Simulation summary

[VASP (PBE+U)] 10-nm-thick Ga20In16N36 containing Li–O pairs: barrier to electron capture = 0.139 eV, log10 of the SRH lifetime = -7.78 s
[r²SCAN] GdOCl (R-3m): energy of formation = -3.36 eV/atom; vs experimental value: GdOCl (tetragonal, P4/nmm): formation enthalpy -983.7 kJ/mol (298 K)
[r²SCAN] La2Ru2Al3 (#199): volume = 21.7 Å³/atom
[our DFT code (r2SCAN, Freysoldt)] threefold vacancy beside Y in HfO2 at Δμ(O) = −3 eV: depth of the first electron = 1.70 eV, relaxation energy of the first electron = 1.02 eV
[our DFT code (r2SCAN)] CuGaS2 with Be impurities at 10^19.3 cm⁻³, obtained under growth conditions of T = 925 °C, anion share 1 and Cu share 1: acceptor level = 0.0851 eV, supersaturation = -0.485 eV
[r²SCAN] PrPtP (P63/mmc): volume = 20.7 Å³/atom
[RPBE] LaNiSi (#109), (112) slab: barrier to splitting gaseous N2 in RPBE = 0.87 eV, barrier to splitting adsorbed N2 in RPBE = 1.32 eV, transition-state energy for splitting N2 in RPBE = 0.87 eV, adsorption energy of whole N2 in RPBE = -0.46 eV, energy of N2's fragments side by side in RPBE = -0.81 eV
[r2SCAN+rVV10] perovskite BaZrS3 (Pnma), (010) surface (remark: may be polar): surface energy = 0.75 J/m2
[DD-r2SCANH with spin-orbit coupling] BaTa2O6 (#162): excess of the least direct gap over the band gap by DD-r2SCANH = 0.18 eV
[HSE06] HfOS (P213): theoretical least direct gap = 4.78 eV
[r²SCAN] PbTiO4 (P2/c), (010) surface: semilocal ionisation energy = 7.18 eV, semilocal electron affinity = 5.17 eV
[r²SCAN] WMnB (#62), (102) slab: work function = 4.77 eV
[r²SCAN] Ni4SnBi (#139), (001) slab, no spin: work function = 4.28 eV
[the study of a defect (r2SCAN+rVV10, against HSE06's band edges)] 2D layered perovskite Cs3Sb2I9, hydrogen at an interstitial site (H_i): defect's formation energy in mid-gap, under the growth that favours it = 1.92 eV
[r2SCAN+rVV10] Hg4SiO4 (#88): density = 8.60 g/cm³, energy above competing phases = 104 meV/atom, cohesive energy = 3.27 eV/atom
[PBE] BaY2Au3Ge3 (P3m1): net moment = 0.00 μB/atom
[r²SCAN] LiAlTiO4 (#74), (103) slab: surface energy = 1.46 J/m2
[r²SCAN] Pa (I4/mmm): volume = 24.5 Å³/atom; vs experimental value: volume 24.94 Å³/atom (diffraction)
[r2SCAN+rVV10] LiPdZrTe4 (#156): volume = 25.7 Å³/atom
[r2SCAN+rVV10] SiO2 (#152): net moment = 0.00 μB/atom
[r2SCAN+rVV10] KCuSc2Te4 (#160): density = 5.05 g/cm³, energy above competing phases = 14 meV/atom, cohesive energy = 4.13 eV/atom
[our DFT code (PBEsol)] Si: the Si(001) surface with 1 Cl, 1 P, 1 Si and 2 H added, structure b3694f: energy from the start = -3.29 eV
[VASP (PBE)] 1 µm of GaP, doped to 1e15 cm⁻³: breakdown voltage = 41.2 V, electrons' ionisation threshold = 2.74 eV, electrons' drift velocity at breakdown = 0.737 10⁷ cm/s
[r2SCAN+rVV10] CuAlCl4 (#82): volume = 23.3 Å³/atom; vs experimental value: CuAlCl4 (Pna21): volume 25.06 Å³/atom (293 K, diffraction)